Computed values

formula	symmetry	case	method	remark	result	expt.
rhombohedral Ni1 Ru1 Si4	R-3m, #166	under an applied pressure of 2.5 GPa	r2SCAN	-	average volume per atom 13.7 Å³ per atom	-
trigonal As1 Ga3 N1 P1	P3m1, #156	-	PET-OMAD-S (machine-learned potential)	-	Hill shear modulus 42.38 GPa; VRH Young's modulus 109.6 GPa; C11 142.0 GPa; C12 60.83 GPa; C13 50.13 GPa; C33 191.9 GPa	-
trigonal H1 Si3	P-3m1, #164	-	LDA	-	lowest zone-center optical phonon frequency (negative if imaginary) 78.23 1/cm	-
monoclinic Al1 As6 Ga1 In4	Cm, #8	under an applied pressure of 1 GPa	LDA	-	average volume per atom 25.3 Å³ per atom	-
Sc2Zn2CP2	P-6m2	-1.2% biaxial strain in the (0001) plane	PW91	doubtful: it includes the strain energy of another functional's geometry	E_strain 2.945 meV per atom	-
tetragonal Ba2 O6 Ti1 Zr1	P4/mmm, #123	lattice fixed to that of Sr2ZrTiO6	rSCAN	-	theoretical band gap 2.72 eV	unstrained Ba2 O6 Ti1 Zr1 (alloy, Pm-3m): band gap = 3.3 eV (diffuse reflectance)
S2 Se2 Sn1 Zr1	-	2D sheet	HSE06	doubtful: the step to a band edge, which was taken from another method's bands, may not hold here	valence band maximum below the vacuum level 6.25 eV	-
hexagonal Au1 Cu2 In2 Ni1	P-6m2, #187	-	WC	-	theoretical band gap 0.00 eV	-